First-principles data

bcc Ag by r²SCAN+rVV10 -> atomic volume 17.1 Å3/atom; vs lab value: Ag (Fm-3m): volume 16.87 Å³/atom (diffraction)
kyanite (Al2SiO5) by r²SCAN -> atomic volume 9.2 Å3/atom; vs lab value: volume 9.14 Å³/atom (diffraction)
LiSr2(SO4)2(OH) (P31) by r²SCAN -> atomic volume 12.8 Å3/atom
L12 ScPt3 (Pm-3m) by r²SCAN -> atomic volume 15.7 Å3/atom; vs lab value: volume 15.45 Å³/atom (diffraction)
CdBe4Te5 (Cmc21) by r²SCAN+rVV10 -> atomic volume 24.5 Å3/atom
Y2ScIrS6 (P21/c) by r²SCAN -> atomic volume 19.9 Å3/atom
AgAu3Sc4O8 (P63/mmc) by r²SCAN -> atomic volume 13.8 Å3/atom
ZnBeS2 (Pna21) by r²SCAN -> atomic volume 16.8 Å3/atom